Simulation summary

CaInPd2 [P4/mmm] by HSE06 hybrid DFT → computed band gap 0.00 eV
Al3As2Sb [I-4m2], +2.25% (110) biaxial strain by HSE06 hybrid DFT → computed band gap 1.58 eV
germanium(IV) selenide [P63mc] by HISS (remark: doubtful) → computed band gap 0.40 eV; vs experiment: GeSe2 (amorphous): optical gap = 2.25 eV
Zn2WO4 [C2/c] by HSE06 hybrid DFT → computed band gap 2.08 eV
delta-Al3Ni2, -2% uniaxial deformation along [11-20] by optB88-vdW → computed band gap 0.00 eV
ordered Mg0.5Zn0.5O [P-4m2], pressurized to 15 GPa by HSE06 hybrid DFT → computed band gap 4.03 eV; vs experiment: Mg0.5Zn0.5O (alloy, P63mc): band gap = 4.5 eV (film)
ordered In0.5Al0.5N [Pmn21], -0.8% uniaxial deformation along [010] by HLE16 → computed band gap 1.83 eV; vs experiment: In0.5Al0.5N (alloy, wurtzite, P63mc): optical gap = 2.56 eV (film, sputtered on sapphire, degenerate n-type 10^20-10^21 cm-3, Burstein-Moss shifted)
CdLaCuGa2 [I-4m2] by HSE06 hybrid DFT → computed band gap 0.00 eV